According to rVV10, brucite H2MgO2 [P-3m1] has a ρ$_{calc}$ of 2.388 g cm⁻³, an average nearest-neighbor distance ⟨d$_{NN}$⟩ of 1.200 Å, a lattice parameter a of 3.170 Å, a c-axis length of 4.659 Å and an avg. NN distance at the Mg site (6 neighbors) of 2.107 Å. Measurements on H2MgO2 (P-3m1) find a density of 2.36 g/cm³ (brucite) and a = 3.15, c = 4.783 Å (brucite, trigonal, 300 K, synchrotron powder X-ray diffraction).

According to PBEsol, orthorhombic CdSb$_{2}$ [Pna2$_{1}$, #33] has a ρ$_{calc}$ of 5.633 g cm⁻³, an average nearest-neighbor distance ⟨d$_{NN}$⟩ of 2.791 Å, a lattice parameter a of 11.11 Å, a b of 6.162 Å, a c-axis length of 6.129 Å and an avg. NN distance at the Sb site (2 neighbors) of 2.795 Å.